Calculated properties

PET-MAD-S 1.6 (machine-learned potential) predicts that LiK₅Se₃ (space group No. 189) has a lowest optical phonon at the zone centre (negative if imaginary) of 36.00 cm⁻¹.
DFT (PBEsol) gives GaAgK₂F₆ (space group No. 225) (on the lattice of K2AgInF6) an elastic constant C11 of 33.45 GPa, an elastic constant C12 of 22.46 GPa and an elastic constant C44 of -7.35 GPa.
revPBE predicts that FeO (iron monoxide) (space group No. 119) has a density of states within about 0.4 eV of the Fermi level of 1.152 states/eV per atom and a largest spin moment on one atom of 2.907 μB. Experiment gives FeO (Fm-3m) an ordered moment of 4.03 μB (for Fe, for the composition Fe₀.₉₉O, at 8 K, by neutron diffraction, on a powder).
DFT (LDA) predicts that AsSbSe₃ (space group No. 160) has an energy of formation of -0.17 eV/atom.
DFT (PBEsol) gives MnTh₂N₃ (space group No. 12) a density of states within about 0.4 eV of the Fermi level of 0.411 states/eV per atom and a largest spin moment on one atom of 1.401 μB.
DFT (LDA) gives Pb2TiSnO6 (space group P4/mmm) a density of 9.005 g/cm³, a mean distance to the nearest neighbour of 2.121 Å, a lattice constant a of 5.599 Å, a lattice constant c of 3.982 Å and a mean distance from the Pb site to its 12 nearest neighbours of 2.805 Å.
DFT (PBEsol) gives half-Heusler BiPtDy a density of states within about 0.2 eV of the Fermi level of 2.891 states/eV per atom, a mean Fermi velocity of 0.511 10⁵ m/s, a spin polarisation near the Fermi level of -93.45 % and a largest spin moment on one atom of 4.702 μB.
LDA (VWN) gives ZrTiMo2Si4 (space group Pmm2) (-1% uniaxial strain along [001]) a calculated band gap of 0.00 eV.
PBEsol+D3 predicts that GaSb (gallium(III) antimonide) has a Vickers hardness (empirical estimate) of 4.632 GPa, a longitudinal speed of sound in a polycrystal of 4.072 km/s, a transverse speed of sound in a polycrystal of 2.348 km/s and an elastic Debye temperature of 253.9 K. As measured, it has a microindentation hardness of 4.48 GPa, a longitudinal speed of sound of 4.3 km/s, a transverse speed of sound of 2.52 km/s and a Debye temperature of 265.5 K (sphalerite, from elastic constants, from elastic moduli, at 0 K).
PW91 predicts that HfNbN2 (space group Ama2) has a calculated band gap of 0.00 eV.
PBE+D3 gives CsICl2 (space group R-3m) (+4.5% shear strain between [0001] and [1-100]) a lowest optical phonon at the zone centre (negative if imaginary) of 49.72 cm⁻¹.
MEAM (force field) gives Ni₆FeMn (space group No. 123) (+1% biaxial strain in the (001) plane) a volume of 11.4 Å³/atom.
DFT (PBEsol) predicts that M'-yttrium orthotantalate has a volume of 12.0 Å³/atom. Experiment gives it a volume of 12.21 Å³/atom (diffraction).
PW91 gives GaInPSb (space group No. 160) an energy of formation of -0.21 eV/atom.
DFT (PBEsol) gives Zn3InGaO6 (space group R3m) (+3.6% uniaxial strain along [1-100]) a calculated band gap of 0.93 eV. As measured, Zn3InGaO6 (amorphous) has an optical gap of 2.95 eV (298 K, nominal target composition, film Zn content differs, Tauc plot).
DFT (LDA) gives HgMgS₂ (space group No. 160) (-0.8% uniaxial strain along [11-20]) an energy relative to the unstrained cell of 0.252 meV/atom and a uniaxial stress, positive in tension of -0.393 GPa.